Simulation summary

compound & space group & system & method & calculated minimum direct band gap [eV] & experiment \\
\hline
wurtzite InP & - & - & r2SCANh & 1.444 & InP (P63mc): band gap = 1.42 eV (nanostructure, 300 K, photoluminescence) \\
CsPbBrCl2 & P4/mmm & +1.5% uniaxial strain along [001] & GW (G₀W₀@PBE) & 2.703 & unstrained CsPbBrCl2 (alloy, Pnma): band gap = 2.88 eV \\
ZrSiN2O & Cm & - & HSE06 & 4.132 & - \\
H2ZnO2 & - & 2D slab & HSE06 & 3.891 & - \\
Ga6PAs5 & Cm & -2.25% biaxial strain in the (001) plane, other dimensions held & revPBE & 0.726 & - \\
BaSnZr2O6 & Pmm2 & - & WC & 2.956 & - \\
PbZnO2 & P4/nmm & +3% biaxial strain in the (001) plane & PBE0 & 2.545 & - \\
InGaP2 & P3m1 & - & GW (G₀W₀@PBE) & 1.275 & InGaP2 (alloy, F-43m): band gap = 1.9 eV (295 K) \\
PbCaZrSnO6 & F-43m & - & HSE06 & 4.785 & - \\
SiGe & Ama2 & - & HSE06@PBE & 1.024 & - \\
InAlO3 & P6_3/mmc & at 1.5 GPa & GW (G₀W₀@PBEsol) & 4.526 & - \\
VReS4 & - & 2D slab, -2% biaxial strain in its plane & GLLB-SC & 2.032 & - \\
KBiTi2O6 & Amm2 & at 8 GPa & GLLB-SC & 4.808 & K0.5Bi0.5TiO3 (alloy, P4mm) at ambient pressure: optical gap = 3.01 eV (ceramic, direct, UV-visible) \\
Al3GaSb4 & P-43m & +2% biaxial strain in the (001) plane & LDA (VWN) & 0.406 & - \\
Rb2PbO3 & Cmcm & -0.8% uniaxial strain along [100] & HSE06@PBE & 2.832 & - \\
Pb2ZrTiO6 & P4/mmm & at 6 GPa & HSE06 & 2.821 & - \\
CdZnSe2 & P3m1 & - & PBE0@PBE & 2.344 & CdZnSe2 (alloy, F-43m): band gap = 2.1 eV (experimental value quoted from Adachi's 2009 compilation) \\
InGa2BN4 & Pm & - & GW (G₀W₀@PBE) & 2.214 & - \\
NaLiAsPN4 & I-4 & +1.5% uniaxial strain along [001] & HSE06@PBE & 5.915 & - \\
Zn4SiGe3N8 & P1 & -1.2% uniaxial strain along [010] & PBE & 1.857 & - \\
Mg4SnZnO6 & P2/m & at 4 GPa & HSE06@PBE & 1.790 & - \\
YGaAlN3 & P2_1 & +2.4% uniaxial strain along [010], other dimensions held & HSE06@PBE & 4.109 & - \\
SnGeN2 & Ima2 & +1.5% biaxial strain in the (001) plane, other dimensions held & HSE06@PBE & 2.131 & - \\
Ga3AlP3As & Cm & +1.5% uniaxial strain along [010] & HSE06@PBE & 2.228 & - \\
AlB2N3 & Cmcm & - & HSE06@PBE & 4.113 & - \\
BaSrHf2O6 & Pmm2 & - & PBEsol & 3.918 & - \\
GaSBr & Pmmn & -2.4% uniaxial strain along [010] & LDA & 1.190 & - \\
C & R-3 & - & HSEsol & 6.061 & C (diamond, Fd-3m): smallest direct gap = 7.12 eV (natural diamond, onset of direct absorption, optical absorption) \\
KLaZr2O6 & P4/mmm & - & HSE06@PBE & 5.147 & - \\
InNbO4 & P2/c & - & GW (G₀W₀@PBE) & 4.890 & - \\
ZnCdGaAl3O8 & R3m & -0.75% biaxial strain in the (0001) plane & LDA & 2.896 & - \\
Ca2TiSnO6 & R3m & - & HSE06 & 4.733 & - \\